- HfIr2Ga [I4/mmm], -2.4% (001) biaxial strain: DFT-PBEsol volume 15.1 Å³/atom
- In4Al2AsPSb4 [C2], under 2 GPa pressure: DFT-PBEsol volume 28.8 Å³/atom
- Ti2Nb2Ru [R-3m]: r2SCAN+rVV10 volume 16.3 Å³/atom
- AgCu2SbTe4 [I-42m], +0.75% (110) biaxial strain: r2SCAN+D3(BJ) volume 29.2 Å³/atom
- K2NiF4-type Ca2SiO4 [I4/mmm]: LAK volume 10.7 Å³/atom; vs experimental value: Ca2SiO4 (P21/c): volume = 12.33 Å³/atom (diffraction)
- MoIr2Cu [P4/mmm]: DFT-PBEsol volume 13.7 Å³/atom
- Pt3Rh [Pm-3m]: DFT-PBEsol volume 14.6 Å³/atom
- LiIrBi2O6 [R3], -3.6% (11-20) biaxial strain: DFT-PBEsol volume 11.9 Å³/atom
- TaNb3AsBi3 [Pmm2], uniaxial [010] strain of +1.2%: DFT-PBEsol volume 21.2 Å³/atom
- MgGeAs2 [Pna21]: DFT-r2SCAN volume 24.7 Å³/atom
- Mn3Fe5 [R32]: SevenNet-l3i5 (machine-learned potential) (remark: doubtful: it relaxed to a cell whose proportions differ from the given one's by over 8%) volume 11.4 Å³/atom
- D1a WNi4: DFT-r2SCAN volume 11.4 Å³/atom; vs experimental value: volume = 11.67 Å³/atom (diffraction)